{"compound": "silica", "space_group": "Cc", "measured": "SiO2 (phase not stated): band gap 9.0 eV (indirect)", "method": "HSE06@PBE", "theoretical energy band gap [eV]": 7.36}
{"compound": "lithium cyanamide", "space_group": "I4/mmm", "method": "GGA-PBEsol", "theoretical energy band gap [eV]": 3.64}
{"compound": "CuNiSeTe", "space_group": "R3m", "method": "BLYP", "theoretical energy band gap [eV]": 0.00}
{"compound": "ordered Cs0.5K0.5HF2", "space_group": "I422", "method": "GGA-PBE", "theoretical energy band gap [eV]": 6.73}
{"compound": "In3P2As", "space_group": "I-4m2", "method": "GGA-PBE", "remark": "doubtful: the gap is so narrow that the bands may be crossed or inverted", "theoretical energy band gap [eV]": 0.08}
{"compound": "(0001)-oriented phenacite-type germanium nitride surface", "system": "4.7 Å thin film", "method": "HSE", "theoretical energy band gap [eV]": 1.31}
{"compound": "BiSb3Se2Te4", "space_group": "Cm", "method": "HSE", "remark": "doubtful: the gap is so narrow that the bands may be crossed or inverted", "theoretical energy band gap [eV]": 0.03}
{"compound": "LiB2C4", "space_group": "Amm2", "system": "(010) surface, 3.9 Å film", "method": "PBEsol+D3", "theoretical energy band gap [eV]": 0.00}
{"compound": "WSSe", "space_group": "R3m", "system": "sheet, 3 layers", "measured": "WSSe (R3m): optical gap 1.84 eV (film, 1 layer, photoluminescence band centre)", "method": "PBE+D3(BJ)", "theoretical energy band gap [eV]": 0.49}
{"compound": "(110)-oriented rock-salt cesium iodide surface", "system": "8.1 Å thin film", "measured": "bulk CsI (Pm-3m): band gap 6.1 eV (300 K, Tl-activated scintillator)", "method": "HSE06@PBE", "theoretical energy band gap [eV]": 4.20}
{"compound": "ordered CdSe0.5S0.5", "space_group": "Pmn2_1", "method": "HSE06@PBE", "theoretical energy band gap [eV]": 1.52}
{"compound": "PbSn3O8", "space_group": "Cmmm", "method": "HSE06@PBE", "theoretical energy band gap [eV]": 1.84}
{"compound": "CeAgCuGe2", "space_group": "I-4m2", "system": "(100) surface, 4.2 Å film", "method": "GGA-PBE", "theoretical energy band gap [eV]": 0.00}
{"compound": "(010)-oriented BaSnS2 surface", "space_group": "P2_1/c", "system": "6.0 Å thin film", "measured": "bulk BaSnS2 (monoclinic, P21/c): band gap 2.4 eV", "method": "GGA-PBE", "theoretical energy band gap [eV]": 1.99}
{"compound": "orthorhombic lanthanum rhodate", "measured": "band gap 1.35 eV", "method": "r²SCAN", "theoretical energy band gap [eV]": 0.84}
{"compound": "scandium monosulfide", "system": "(110)-oriented slab, thickness ~9 Å, Pb replacing the outermost Sc atoms", "method": "GGA-PBEsol", "theoretical energy band gap [eV]": 0.00}
{"compound": "GeSb2STe3", "space_group": "R3m", "system": "sheet, 2 layers", "method": "LDA", "remark": "doubtful: so small a gap may close between the k-points", "theoretical energy band gap [eV]": 0.07}
{"compound": "ScGaO3", "space_group": "R3c", "method": "LDA", "theoretical energy band gap [eV]": 3.98}
{"compound": "Na2BaSnO4", "space_group": "P-1", "method": "HSE06@PBE", "theoretical energy band gap [eV]": 3.24}
{"compound": "(100)-oriented thallium gallium diselenide surface", "space_group": "I4/mcm", "system": "11.7 Å thin film", "measured": "bulk TlGaSe2 (C2/c): band gap 1.93 eV (indirect)", "method": "r²SCAN", "theoretical energy band gap [eV]": 0.91}
{"compound": "ordered Si0.5Ge0.5O2", "space_group": "Pnc2", "method": "HSE", "theoretical energy band gap [eV]": 5.44}
{"compound": "4H-tin disulfide", "system": "two-dimensional structure, thickness of 4 layers", "measured": "bulk SnS2 (4-layer polytype, P63mc): band gap 2.22 eV (optical absorption)", "method": "HSE06@PBE", "theoretical energy band gap [eV]": 2.02}
{"compound": "skippenite (Bi2Se2Te)", "space_group": "R-3m", "system": "two-dimensional structure, thickness of 2 layers", "measured": "bulk Bi2Se2Te (alloy, R-3m): band gap 0.25 eV (ARPES at 10-80 K)", "method": "LDA", "theoretical energy band gap [eV]": 0.61}
{"compound": "Bi5SbTe9", "space_group": "Cm", "method": "PBE0@PBE", "theoretical energy band gap [eV]": 0.98}